monoclinic Ge3Si (C2/m) | r2SCAN | volume: 22 Å³ per atom
Tl2CrMnCl6 (P4/mmm), -2% uniaxial strain along [100] | PET-OMat-S (machine-learned potential) | volume: 25 Å³ per atom
hexagonal La2O3 (P-3m1) | r2SCAN | volume: 16 Å³ per atom [experiment: La2O3 (Ia-3): volume = 18.62 Å³/atom (diffraction)]
rhombohedral ScSbSe2Te (R3m), uniaxial strain ε = +0.75% along [1-100] | MACE-MPA-0+D3(BJ) (machine-learned potential) | volume: 26 Å³ per atom